Computed values

Within SevenNet-l3i5 (machine-learned potential), Ag<sub>2</sub>CdIn [Pmm2] is found to have a frequency of the lowest Γ-point optical mode (negative values denote imaginary frequencies) of 48.39 cm-1.
clausthalite (PbSe) was studied in DFT-PBE, where its average volume per atom equals 30.1 Å³ per atom. Measurements on it find a volume of 28.67 Å³/atom (298 K, diffraction).
hcp Pd [P6<sub>3</sub>/mmc] was studied in DFT-PBE (remark: without LO-TO splitting), where its ω<sub>max</sub>(Γ) equals 208 cm-1.
Within rev-vdW-DF2, ScGe<sub>2</sub>SbTe<sub>5</sub> [P3m1] (+1.6% [1-100] uniaxial strain, lateral dimensions fixed) is found to have an avg. NN distance r<sub>NN</sub> of 2.931 angstrom, a shortest Sb–neighbor distance in the first coordination shell of 2.973 angstrom and a largest Sb–ligand distance in the first coordination shell of 3.277 angstrom.
Within SevenNet-l3i5 (machine-learned potential), CuPt-ordered InP<sub>0.5</sub>As<sub>0.5</sub> (remark: without LO-TO splitting) is found to have an ω<sub>max</sub>(Γ) of 314 cm-1.
HfZr<sub>2</sub>N<sub>3</sub> [P2/m] was studied in SevenNet-0 (machine-learned potential), where its E<sub>f</sub> equals -1.74 eV per atom.
TiInN<sub>2</sub> [C2/m] (+1% axial strain in the [010] direction) was studied in DFT-PBE, where its largest In–ligand distance in the first coordination shell equals 2.385 angstrom and its strain averaged over the two transverse directions equals -0.293 %.
PbCuH4 [P4/mmm] was studied in MACE-MPA-0 (machine-learned potential) (remark: doubtful: it relaxed to a cell whose proportions differ from the given one's by over 8%), where its E<sub>f</sub> equals 0.40 eV per atom.
PdTe2 [P-3m1] was studied in DFT (r2SCAN), where its electronic density of states near the Fermi level (within about 0.2 eV) equals 0.462 states/eV per atom.
Ge3Si [R3m] (-1.2% biaxial strain in the (11-20) plane) was studied in Tersoff (force field), where its average volume per atom equals 21.5 Å³ per atom.
Within DFT-PBE, Mn5O8 [C2/m] is found to have a maximum site-projected spin moment of 4.508 μB. Measurements on it find an ordered moment of 2.4 μB (for Mn, 9 K, neutron powder diffraction).
Within r2SCAN+rVV10, GaBN<sub>2</sub> [P-62m] is found to have a calculated minimum direct band gap of 2.836 eV.